tetragonal NaSbTe2 (P4/mmm)
functional: DFT-PBEsol
volume: 29.3 Å³/atom

rhombohedral RuNiSi4 (R-3m), 2.5 GPa
functional: DFT-PBEsol
cell length a: 3.840 Å
unit-cell parameter c: 19.32 Å
D_calc: 5.496 g/cc
average nearest-neighbor distance: 2.339 Å

CoNi3Si8 (Imma)
functional: DFT (LDA)
remark: doubtful
density of states N(E) averaged over approximately EF ± 0.4 eV: 0.177 states/eV per atom

LuScSi2O7 (C2)
functional: WC
remark: doubtful: it includes the strain energy of another functional's geometry
E_form: -3.27 eV atom⁻¹

zinc-blende tantalum(IV) carbide, under +6.75% shear between [001] and [110]
functional: DFT-r2SCAN
computed bandgap energy: 0.00 eV

Hg6S2Se3Te (P3m1)
functional: r2SCAN+D4
computed bandgap energy: 0.00 eV

orthorhombic InCuO (Aem2), -1% [100] uniaxial strain
functional: DFT-PBEsol
maximum distance from In to its first-shell neighbors: 2.551 Å
strain averaged over the two transverse directions: 0.606 %

Hg4SnGeSe8 (C2), +2.4% uniaxial strain along [010]
functional: DFT-r2SCAN
volume: 28.4 Å³/atom

orthorhombic VWO5 (Pmn21)
functional: DFT-PBE
volume: 13.2 Å³/atom

orthorhombic Ga3PAsSb (Imm2)
functional: DFT-PBEsol
computed Eg^dir: 0.256 eV

diantimony triselenide (Sb2Se3), two-dimensional (2D) nanosheet
functional: DFT-r2SCAN
conduction-band effective mass: 0.14 m_0

W2NbCN2 (Cm), Cm order with 44% unlike pairs
functional: DFT-r2SCAN
E_form: -0.50 eV atom⁻¹

H2PbCo2As2O10 (C2/m)
functional: LAK
computed Eg^dir: 1.650 eV

CaBaSn2O6 (P4/mmm)
functional: DFT-PBEsol
remark: doubtful: it includes the strain energy of another functional's geometry
E_form: -2.24 eV atom⁻¹

tetragonal yttrium orthoniobate (YNbO4) (P-4m2), 20 GPa
functional: DFT-r2SCAN
cell length a: 3.488 Å
unit-cell parameter c: 5.169 Å
D_calc: 6.490 g/cc
average nearest-neighbor distance: 2.081 Å
smallest first-neighbour distance of niobium: 2.013 Å
maximum distance from Nb to its first-shell neighbors: 2.013 Å
expt.: YNbO4 (C2/c) at ambient pressure: density = 5.52 g/cm³

Fe2P-type MnFeP
functional: PET-OMat-S (machine-learned potential)
minimum optical phonon frequency ω_min at the Γ point (imaginary modes negative): 159.3 1/cm

monoclinic GeSn2N4 (Pm)
functional: PET-MAD-S 1.6 (machine-learned potential)
minimum optical phonon frequency ω_min at the Γ point (imaginary modes negative): -64.91 1/cm

monoclinic HfSSe (C2/m), 1.5 GPa
functional: r2SCAN+rVV10
remark: without LO-TO splitting
maximum zone-center phonon frequency (no LO-TO splitting): 319 1/cm

orthorhombic FeCoPtNi (Pmmm), under biaxial strain of +2% in the (001) plane, other dimensions fixed
functional: DFT (LDA)
magnetic moment per atom: 1.38 μB per atom
expt.: unstrained Fe0.25Co0.25Ni0.25Pt0.25 (alloy, Fm-3m): saturation moment per atom = 1.456 μB (50 K, isothermal magnetization curve)

rutile (titanium(IV) oxide)
functional: DFT-PBEsol
C13: 162.1 GPa
C33: 500.1 GPa
C44: 120.0 GPa
ν_VRH: 0.289
expt.: C13 = 147 GPa (rutile, single crystal), C33 = 469.9 GPa (rutile, single crystal), C44 = 124.4 GPa (rutile, single crystal, 298 K, adiabatic), Poisson's ratio = 0.27 (rutile, ceramic, fully dense)

calcite-type vanadium(III) borate, antiferromagnetic order between adjacent (0001) planes
functional: DFT-PBE
max. atomic spin moment ms: 1.737 Bohr magnetons
energy difference E − EFM (reference initialized as FM): 95.15 meV per V atom

Mg3Cd4HgTe8 (Pm)
functional: MACE-MPA-0 (machine-learned potential)
bulk elastic modulus: 34 GPa

rhombohedral ordered Sn0.2Ge0.8S0.2Te0.8 (R3m)
functional: rVV10
volume: 28.8 Å³/atom

In3Ga2AsN6 (P3m1)
functional: GFN1-xTB (tight binding)
remark: without LO-TO splitting
maximum zone-center phonon frequency (no LO-TO splitting): 540 1/cm

rhombohedral TaNb2V2N5 (R3m), 2 GPa
functional: DFT-PBE
volume: 9.9 Å³/atom

cubic Cs4ZnCl6 (Im-3m)
functional: HSE06@PBE
computed bandgap energy: 5.27 eV

rhombohedral W4Cr (R-3m), -3% biaxial strain parallel to (11-20)
functional: DFT-r2SCAN
volume: 14.4 Å³/atom

MnCoPd (I4mm)
functional: DFT-PBEsol
D_calc: 9.749 g/cc
cell length a: 2.864 Å
unit-cell parameter c: 9.148 Å
average distance from the Mn site to its 12 nearest neighbors: 2.619 Å

tetragonal ordered Hf0.75Zr0.25O2 (I-42m), +1% [001] uniaxial strain
functional: DFT-PBEsol
volume: 11.0 Å³/atom

rhombohedral ordered ZnS0.5Te0.5 (R3m)
functional: DFT-PBEsol
computed Eg^dir: 0.313 eV

In3GaTe2Se2 (Cm), -0.5% uniaxial strain along [100]
functional: PBE+D3(BJ)
cell length a: 17.18 Å
length of lattice vector b: 4.101 Å
unit-cell parameter c: 7.118 Å
D_calc: 5.551 g/cc
average nearest-neighbor distance: 2.651 Å
smallest first-neighbour distance of tellurium: 2.691 Å

tetragonal ordered Sn0.0625Ge0.0625Si0.875 (P-42m), under biaxial strain of +1.6% in the (001) plane, other dimensions fixed
functional: HSE06@PBE
computed bandgap energy: 0.86 eV